r2SCAN gives Ac2Ru2Al (Cmce) an energy of formation of -0.3 eV per atom. rev-vdW-DF2 predicts that CaTi2O4Cl2 (I4/mmm, #139) has an energy of formation of -2.8 eV per atom. r2SCAN+rVV10 predicts that Y4CuSe3 (I4/mmm, #139) has an energy of formation of -1.6 eV per atom. r2SCAN predicts that La2Zr4C5 (R-3m, #166) has an energy of formation of -0.7 eV per atom. r2SCAN+rVV10 predicts that ZnInAlSe4 (I-4, #82) has an energy of formation of -0.9 eV per atom. PBEsol predicts that YOF (Fddd, #70) has an energy of formation of -3.9 eV per atom. Experimentally, YOF (R-3m) has a formation enthalpy of -4.266 eV/atom (powder, 298 K, oxide melt drop solution calorimetry). r2SCAN predicts that monoclinic GdAl3(BO3)4 (C2, #5) has an energy of formation of -3.1 eV per atom. r2SCAN+rVV10 gives AgGeIO6 (P312) an energy of formation of -0.8 eV per atom. r2SCAN predicts that RhF3 (R-3c, #167) has an energy of formation of -1.8 eV per atom. In experiments on it, the formation enthalpy is -143.6 kcal/mol, or -1.557 eV/atom (298 K). r2SCAN predicts that LaPa3As4 (Pm-3m, #221) has an energy of formation of -1.3 eV per atom. r2SCAN predicts that NaSr2Pd2 (Immm, #71) has an energy of formation of -0.4 eV per atom. r2SCAN gives monoclinic Rb2MoO4 an energy of formation of -2.3 eV per atom. When Rb2MoO4 (C2/m) is measured, the formation enthalpy is -1493.7 kJ/mol. r2SCAN gives V2Mo5S13 (R3, #146) an energy of formation of -1.0 eV per atom. r2SCAN+rVV10 gives LaRuP (P4/nmm, #129) an energy of formation of -1.1 eV per atom. HSE06 predicts that NiZrS2 (P3m1, #156) has an energy of formation of -1.4 eV per atom. r2SCAN gives YPtAl (Pnma, #62) an energy of formation of -1.2 eV per atom. r2SCAN gives UO3 (P6/mmm, #191) an energy of formation of -3.2 eV per atom. In experiments on UO3 (hexagonal), the formation enthalpy is -291.6 kcal/mol. PBE predicts that AlB2-type ZrB2 has an energy of formation of -1.0 eV per atom. Experimentally, it has a formation enthalpy of -78 kcal/mol (single crystal, 298.15 K). r2SCAN gives CoRhO3 (R-3, #148) an energy of formation of -1.1 eV per atom. r2SCAN+rVV10 predicts that Be9Te6Se2Br2 (Pmm2) has an energy of formation of -0.6 eV per atom. r2SCAN gives AgCu2PS4 (Pmn21) an energy of formation of -0.3 eV per atom. r2SCAN gives Lu2MgNiCd (Cmcm, #63) an energy of formation of -0.3 eV per atom. r2SCAN gives La2RuZnPb (Pmc2_1, #26) an energy of formation of -0.4 eV per atom. rev-vdW-DF2 predicts that ZrNBr (Pmmn) has an energy of formation of -1.7 eV per atom. vdW-DF-cx gives PbMgGe2Cl14 (P-31c) an energy of formation of -1.1 eV per atom. r2SCAN+D4 predicts that 1T-ZrTe2 (P-3m1) has an energy of formation of -1.1 eV per atom. When ZrTe2 (P-3m1) is measured, the formation enthalpy is -294.1 kJ/mol (powder, 298.15 K, fluorine combustion calorimetry). r2SCAN+rVV10 predicts that BaCaSi (Pnma, #62) has an energy of formation of -0.6 eV per atom. r2SCAN predicts that Gd2Ni2Al (Immm, #71) has an energy of formation of -0.5 eV per atom. r2SCAN+rVV10 predicts that CsTl2InCl4 (I4mm) has an energy of formation of -1.4 eV per atom. PBE gives Li2La2Ge3 (Cmcm, #63) an energy of formation of -0.7 eV per atom. r2SCAN+rVV10 gives GdBrCl (P6_3mc, #186) an energy of formation of -2.2 eV per atom. PBE predicts that YCo2Si2 (I4/mmm, #139) has an energy of formation of -0.8 eV per atom.